With GGA-PBEsol, we obtain for substitutional Rh (Rh_Sn) in alpha-Sn (#227) (substituted fraction x = 1/32) a substitution energy of 1.0 eV.
With r2SCAN meta-GGA, we obtain for rhombohedral Sc4Ag2ZnGa intermetallic (#166) a lattice constant a of 4.782 Å and a lattice constant c of 23.46 Å.
Calculations on BaSrSbI (R3m) with SevenNet-0 (machine-learned potential) yield a shear modulus (Hill average) of 13.04 GPa, a Young's modulus (Hill average) of 34.26 GPa, an elastic constant C11 of 55.65 GPa, an elastic constant C12 of 23.01 GPa, an elastic constant C13 of 21.66 GPa and an elastic constant C33 of 37.66 GPa.
With DFT-LDA, we obtain for an atomically thin sheet of orthorhombic scandium telluride (ScTe3) (#63) (1L nanosheet) a work function of 4.9 eV.
With HSE06 hybrid DFT, we obtain for Ge substituting for As in CdSnPAs (I212121) (1 in 10) a theoretical widest gap near the Fermi level of 0.571 eV and a theoretical gap between filled and empty levels of 0.000 eV.
Calculations on Ga at the Al position (Ga_Al) (site 1 of 2) in hexagonal YNi2Al3 intermetallic (#191) (substituted fraction x = 1/18) with r²SCAN+rVV10 yield a substitution energy of 0.1 eV.
Calculations on a (11-20)-oriented surface of hexagonal lanthanum copper zinc silicide (La2CuZnSi2) (#187) (4.2 Å thick film) with GGA-PBEsol yield a surface energy of 1.4 J/m2.
Calculations on Rb2K2Zn2SiGe (Amm2) with GGA-PBEsol yield a mean electron mass of 0.49 m_e.
Calculations on a (110)-oriented surface of orthorhombic manganese cobalt boride (MnCo3B2) (#42) (3.6 Å thick film) with HSE03 yield a theoretical band gap of 0.0 eV.
Calculations on the monoclinic Sc6GeTe5(010) surface (#12) (6.1 Å thick film) with GGA-PBEsol yield a density of states within about 0.2 eV of the Fermi level of 0.592 states/eV per atom.
Calculations on PtPd4Se8 (R-3m) with r²SCAN+SOC (remark: doubtful: it includes the strain energy of another functional's geometry) yield an energy of formation of -0.3 eV/atom.
In the lab, BiInS3 (Pnma) shows a band gap of 1.3 eV (film, 500 nm, optical absorption). With GW (G0W0 from r²SCAN), we obtain for a (001)-oriented surface of orthorhombic bismuth indium sulfide (BiInS3) (#62) (13.0 Å thick film) a theoretical smallest direct gap of 3.033 eV.
With r2SCAN meta-GGA, we obtain for a neutral Cl self-interstitial (Cl_i) in tetragonal Bi2YbO4Cl (#123) (supercell of 32 atoms) a largest shift of a host atom of 1.177 Å.
Calculations on monoclinic Fe2Co2Al7 intermetallic (#12) with PBEsol+DMFT yield a largest lasting moment of a d shell in the paramagnet of 0.560 μB, a largest instantaneous moment of a d shell of 1.740 μB and a mass enhancement of the quasiparticles of 1.626.
With DFT-LDA, we obtain for a neutral Pt vacancy in RuPtO4 (I41md) (24-atom cell) a density of states within about 0.4 eV of the Fermi level of 0.566 states/eV per atom.
Calculations on a neutral Ta-on-Ir antisite defect (Ta_Ir) (next to 10 Ir and 2 Ta) in cubic TaIr7 intermetallic (#225) (supercell of 32 atoms) with GGA-PBEsol yield a density of states within about 0.4 eV of the Fermi level of 0.742 states/eV per atom.
Calculations on a (001)-oriented surface of cubic WRu12 intermetallic (#204) (10.7 Å thick film) with HISS yield a theoretical band gap of 0.0 eV.
With r2SCAN meta-GGA, we obtain for monoclinic Ti5Ca3SbO12 (#8) (near pair) a density of states within about 0.4 eV of the Fermi level of 0.292 states/eV per atom and an interaction energy of the pair (negative for attraction) of -1.141 eV.
With PET-OMat-S (machine-learned potential), we obtain for a (100)-oriented surface of orthorhombic cobalt silicide (Co3Si) (#59) (4.0 Å thick film) a surface energy of 1.8 J/m2.
With GGA-PBEsol, we obtain for tetragonal Sc3Pd2Zn intermetallic (#123) an energy of formation of -0.7 eV/atom.
With PBEsol+D3(BJ), we obtain for a (110)-oriented surface of monoclinic bismuth oxide (BiO2) (#15) (15.4 Å thick film) (remark: doubtful: it includes the strain energy of another functional's geometry) a surface energy of 1.3 J/m2.
With GGA-PBEsol, we obtain for Hg substituting for In in Zr5InPb3 (P63/mcm) (1 in 4) a substitution energy of 0.0 eV.
With GGA-PBEsol, we obtain for a neutral P self-interstitial (P_i) in trigonal barium yttrium platinum phosphide (BaYPt2P2) (#164) (supercell of 24 atoms) a density of states within about 0.4 eV of the Fermi level of 0.394 states/eV per atom.
Calculations on a neutral Cu interstitial defect (Cu_i) in cubic yttrium manganese selenide (Y2MnSe4) (#227) (supercell of 28 atoms) with TASK (remark: doubtful: the moment doesn't fit the electron count, so bands are partly filled on this k-mesh) yield a net spin moment of the cell of 20.33 μB and a largest spin moment on one atom of 4.561 μB.